Computed values

According to DFT (PBEsol), HfTaSi (P4/nmm, tetragonal) has a near-Fermi-level density of states (DOS, window half-width ≈ 0.4 eV) of 0.434 states/eV per atom.

According to DFT (r2SCAN), TaAl3 (P4/mmm, tetragonal) has an elastic stiffness constant C13 of 46.40 GPa, an elastic stiffness constant C33 of 223.9 GPa, an elastic stiffness constant C44 of 42.84 GPa, a Poisson's ratio (Hill) of 0.319, a polycrystalline longitudinal sound velocity of 5.290 km s⁻¹ and an aggregate shear-wave velocity V_S of 2.729 km s⁻¹.

At the DFT (r2SCAN) level, LaBr2I (Cmcm, orthorhombic) shows an average electron effective mass of 1.62 m_0.

At the DFT (PBEsol) level, Ga4Te3Se3 (P1, triclinic) (pressure: 2 GPa) shows a V/N of 26 Å³ per atom.

At the DFT (PBEsol) level, InAl4PAs4 (R3m, rhombohedral) shows a bulk modulus B of 71 GPa.

At the WC level, Mg2PbGePAs3 (P1) shows an average electron effective mass of 0.04 m_0.

According to PET-OMat-S (machine-learned potential), ScAlN2 (I41/amd, tetragonal) (pressure: 4 GPa) has a V/N of 10 Å³ per atom.

At the AM05 level, Sr2Ru4Si2AsP (Amm2, orthorhombic) (ε_[010] = -1%, uniaxial) shows a near-Fermi-level density of states (DOS, window half-width ≈ 0.2 eV) of 0.472 states/eV per atom, a strain energy per atom of 1.425 meV per atom and a σ_uniaxial (tensile > 0) of -2.583 GPa.

At the DFT (r2SCAN) level, MgCd2ZnO4 (Cm, monoclinic) shows a V/N of 14 Å³ per atom.

According to TM, Sc6Zn2HgAl3 (Cmmm, orthorhombic) (remark: doubtful: the cell isn't fully relaxed) has a near-Fermi-level density of states (DOS, window half-width ≈ 0.4 eV) of 0.628 states/eV per atom.

At the optB88-vdW+SOC level, MnIn (Pm-3m, cubic) (remark: not the ground state) shows a near-Fermi-level density of states (DOS, window half-width ≈ 0.2 eV) of 0.927 states/eV per atom, a largest atomic spin magnetic moment of 3.294 μB and a largest orbital moment magnitude on any atom of 0.034 μB.

At the PET-OMAD-S (machine-learned potential) level, Sr2RhAg (P4/mmm, tetragonal) shows a lowest q = 0 optical phonon frequency ν_opt (minus sign if imaginary) of 77.86 cm⁻¹.

According to vdW-DF2, TiPtZn (Cmcm) has a V/N of 17 Å³ per atom.

At the hybrid DFT (HSE06) level, AlNbO4 (P2/c, monoclinic) shows a mean separation ⟨d⟩ between aluminum and its 6 closest neighbors of 1.915 Å.

At the DFT (r2SCAN) level, SnSiGe2 (P3m1, trigonal) (ε_[1-100] = +4.5%, uniaxial) shows a strain averaged over the two transverse directions of -0.878 %.

At the hybrid DFT (HSE06) level, CoNi3Cu2Sn2 (Fmmm, orthorhombic) (pressure: 6 GPa) shows a near-Fermi-level density of states (DOS, window half-width ≈ 0.2 eV) of 0.252 states/eV per atom.

According to DFT (PBEsol), SrH2CaO2BrCl (Cm, monoclinic) has a formation energy from the elements of -2.1 eV per atom.

At the DFT (PBEsol) level, TaNi5 (Cmmm) (-1.5% biaxial strain in the (001) plane) shows a near-Fermi-level density of states (DOS, window half-width ≈ 0.2 eV) of 0.794 states/eV per atom, a strain energy per atom of 5.332 meV per atom and an average in-plane stress (tensile positive) of -5.018 GPa.

At the DFT (r2SCAN) level, Sr2Au3Ge (R-3m, rhombohedral) (remark: without LO-TO splitting) shows a highest optical phonon frequency at Γ of 148 cm⁻¹.

According to DFT (PBEsol), Ge (Pbam, orthorhombic) (remark: without LO-TO splitting) has a highest optical phonon frequency at Γ of 299 cm⁻¹. Experiment gives Ge (Fd-3m) a highest zone-centre phonon of 301 cm⁻¹ (Raman spectroscopy).

At the HSEsol level, Cs3KH4 (Cmmm, orthorhombic) shows a largest normal-mode wavenumber at the simulation cell's Brillouin-zone center of 774.1 cm⁻¹.

At the r²SCAN+rVV10 level, Al4Si4Te3S (Pm) shows a formation energy from the elements of -0.4 eV per atom.

At the SOGGA level, KNaZn2P2 (P-3m1) (remark: doubtful) shows a static dielectric constant of 13.

At the DFT (PBEsol) level, LuTaC2 (R-3m, rhombohedral) shows a lowest q = 0 optical phonon frequency ν_opt (minus sign if imaginary) of 127.2 cm⁻¹, a phonon-limited basal-plane resistivity at room temperature of 22.25 uOhm cm, a 300 K lattice-scattering resistivity along c of 18.38 uOhm cm, an electron-phonon coupling strength λ of 0.232 and an electron mean free path (EMFP) at room temperature of 14.36 nm.